Calculated properties

Task: estimate the DFT (r2SCAN) result for sphalerite SeZn (under uniaxial strain of +1.5% in the [001] direction).
Answer: lowest optical phonon frequency at Γ (imaginary shown as negative) 202.4 cm^-1, one-third of the trace of the high-frequency dielectric tensor 6.415 and mean long-wavelength refractive index 2.533
Measurements on unstrained SeZn (F-43m) find a refractive index of 2.4 (at 2500 nm). Measurements on unstrained SeZn (zincblende, F-43m) find an electronic permittivity of 6.2 (300 K).

Task: estimate the PET-OMAD-S (machine-learned potential) result for BiCaCd (space group I4/mmm) (remark: without LO-TO splitting).
Answer: highest optical phonon frequency at Γ 176 cm^-1

Q: What does r2SCAN+SOC give for CHf$_{2}$S (space group R$\bar{3}$m)?
A: The volume per atom is 15.0 A^3/atom.

Q: What does DFT (r2SCAN) give for Ag$_{10}$AuPt (space group Fmmm) (biaxial ε$_{∥}$ = +1.5%, (100) plane)?
A: The length of lattice vector a is 5.652 Å, the unit-cell parameter b is 8.408 Å, the length of lattice vector c is 17.53 Å, the ρ is 11.73 g/cm3, the mean nearest-neighbour distance is 2.826 Å and the minimum distance from Au to its nearest neighbors is 2.826 Å.

Task: estimate the DFT (PBEsol) result for Ca$_{6}$HfS$_{6}$Se$_{2}$ (space group Fm$\bar{3}$m).
Answer: static relative permittivity 12.7

Q: What does DFT (r2SCAN) give for Heusler InMnPd$_{2}$ (external pressure of 5 GPa)?
A: The net magnetization is 1.10 μB/atom.

Task: estimate the DFT (PBEsol) result for RhIn (space group R-3m).
Answer: length of lattice vector a 4.513 Å, length of lattice vector c 5.523 Å, ρ 11.13 g/cm3, mean nearest-neighbour distance 2.762 Å and mean separation ⟨d⟩ between indium and its 8 closest neighbors 2.763 Å

Q: What does DFT (r2SCAN) give for ZnIn2TiO6 (space group R3)?
A: The volume per atom is 11.6 A^3/atom.

Q: What does DFT (r2SCAN) give for MoNbV (space group P3m1)?
A: The ρλ figure of merit for basal-plane transport is 5.670 10⁻¹⁶ Ω m² and the ρλ product along [001] is 6.314 10⁻¹⁶ Ω m².

Q: What does PET-OMAD-S (machine-learned potential) give for LaLiMgPd$_{2}$ (space group I$\bar{4}$m2) (under uniaxial strain of +1.6% in the [100] direction)?
A: The volume per atom is 19.8 A^3/atom.

Q: What does Stillinger-Weber (force field) give for Hg$_{2}$SeTe$_{2}$Zn (space group Imm2) (remark: without LO-TO splitting)?
A: The highest optical phonon frequency at Γ is 292 cm^-1.

Task: estimate the DFT (LDA) result for CaMgVI6 (space group P312).
Answer: maximum site-projected spin moment 2.479 μ_B

Q: What does DFT (PBEsol) give for NiSi (space group Pmmn) (remark: without LO-TO splitting)?
A: The highest optical phonon frequency at Γ is 416 cm^-1.
As measured, NiSi (Pnma) has a highest zone-centre phonon of 398 cm⁻¹ (film, Raman scattering at room temperature).

Q: What does r2SCAN+D3(BJ)-ATM give for Na$_{3}$S$_{4}$Ta (space group I$\bar{4}$2m)?
A: The heat of formation is -1.36 eV atom⁻¹.

Task: estimate the DFT (r2SCAN) result for Br$_{6}$Li$_{2}$RbSb (space group R$\bar{3}$) (biaxial ε$_{∥}$ = +0.8%, (0001) plane).
Answer: E$_{strain}$ 0.457 meV/atom and direction-averaged in-plane stress σ$_{ip}$ (positive for tension) 0.261 GPa

Q: What does MACE-MPA-0 (machine-learned potential) give for AsAu$_{2}$O$_{8}$PSr$_{2}$ (space group Amm2)?
A: The volume per atom is 15.3 A^3/atom.

Q: What does PBEsol+DMFT give for GeRu$_{2}$SiY (space group I4mm)?
A: The largest local d moment surviving at long times in the paramagnet is 0.073 μ_B, the maximum instantaneous local moment of a d shell is 1.436 μ_B and the quasiparticle mass renormalisation is 1.086.

Task: estimate the PET-OMat-S (machine-learned potential) result for BaCdSe$_{4}$Sn$_{2}$ (space group C2/m).
Answer: Voigt–Reuss–Hill shear modulus 12.23 GPa, Hill Young's modulus E$_{H}$ 31.29 GPa, Poisson's ratio (Hill) 0.279, aggregate compressional wave velocity V$_{P}$ 2.688 km s⁻¹, transverse sound velocity v$_{t}$ of the polycrystalline aggregate 1.487 km s⁻¹ and elastic Debye temperature θ$_{D}$ 158.5 K

Task: estimate the DFT (LDA) result for F$_{6}$InK$_{2}$Na (space group I4/m) (keeping the Rb$_{2}$NaInF$_{6}$ lattice).
Answer: calculated E$_{g}$ 5.13 eV

Task: estimate the DFT (PBEsol) result for Ag$_{2}$SrZn$_{2}$ (space group I4/mmm).
Answer: volume per atom 20.9 A^3/atom

Q: What does PET-MAD-S 1.6+D3(BJ) (machine-learned potential) give for O$_{6}$Ru$_{2}$Sr (space group P$\bar{3}$1m) (-4.5% equibiaxial strain in (0001), other strain components zero)?
A: The lowest optical phonon frequency at Γ (imaginary shown as negative) is 25.06 cm^-1.

Task: estimate the r2SCAN+SOC result for B$_{4}$LuSc (space group Pmmm).
Answer: volume per atom 10.6 A^3/atom

Q: What does DFT (LDA) give for AlCaInS$_{4}$ (space group Cmcm) (remark: doubtful: it includes the strain energy of another functional's geometry)?
A: The heat of formation is -1.28 eV atom⁻¹.

Q: What does DFT (r2SCAN) give for NbTaAl6 (space group P4/mmm) (remark: doubtful)?
A: The phonon-induced electrical resistivity parallel to the basal plane at 300 K is 27.84 uOhm cm, the phonon-limited resistivity along the c axis at 300 K is 24.60 uOhm cm, the total EPC strength λ is 0.099 and the 300 K electron mean free path is 35.86 nm.

Q: What does rVV10 give for ZnCdAt4 (space group P2/m)?
A: The maximum zone-centre phonon frequency ω$_{max}$ of the modelled cell is 125.0 cm^-1 and the CdAt$_{2}$–ZnAt$_{2}$ mixing energy (P$\bar{3}$m1 endmembers as reference) is 5.847 meV/atom.

Q: What does optB88-vdW give for CoRuW (space group Imm2)?
A: The average DOS within approximately ±0.2 eV of the Fermi level is 1.368 states/eV per atom, the mean Fermi speed is 2.714 10⁵ m/s, the near-E$_{F}$ spin polarization is -17.76 % and the maximum site-projected spin moment is 0.787 μ_B.

Task: estimate the DFT (PBEsol) result for La$_{2}$MgO$_{6}$Ti (space group R$\bar{3}$).
Answer: static relative permittivity 56.6
Experiment gives La2MgO6Ti (P21/c) a static permittivity of 27 (polycrystal, microwave parallel-plate resonator).

Q: What does DFT (r2SCAN) give for Ga$_{5}$Mg (space group P$\bar{6}$2m)?
A: The heat of formation is 0.06 eV atom⁻¹.

Q: What does HISS+SOC give for As$_{2}$Pd$_{2}$Y (space group P$\bar{3}$m1)?
A: The volume per atom is 19.4 A^3/atom.

Task: estimate the r2SCAN+D3(BJ) result for Al$_{2}$CO (space group I$\bar{4}$2d).
Answer: heat of formation -1.43 eV atom⁻¹

Q: What does HISS give for S$_{3}$Se$_{5}$Sn$_{3}$Ti (space group P3m1) (under uniaxial strain of +1.6% in the [1$\bar{1}$00] direction) (remark: doubtful: the cells may differ in a second way, such as a distortion that only some of them made, so their differences needn't come from the stated change)?
A: The calculated E$_{g}$ is 1.21 eV.

Task: estimate the DFT (PBEsol) result for ScZn2 (space group P6/mmm).
Answer: ρλ figure of merit for basal-plane transport 11.57 10⁻¹⁶ Ω m², ρλ product along [001] 6.383 10⁻¹⁶ Ω m², Poisson's ratio (Hill) 0.231, aggregate compressional wave velocity V$_{P}$ 5.286 km s⁻¹, transverse sound velocity v$_{t}$ of the polycrystalline aggregate 3.126 km s⁻¹ and elastic Debye temperature θ$_{D}$ 403.5 K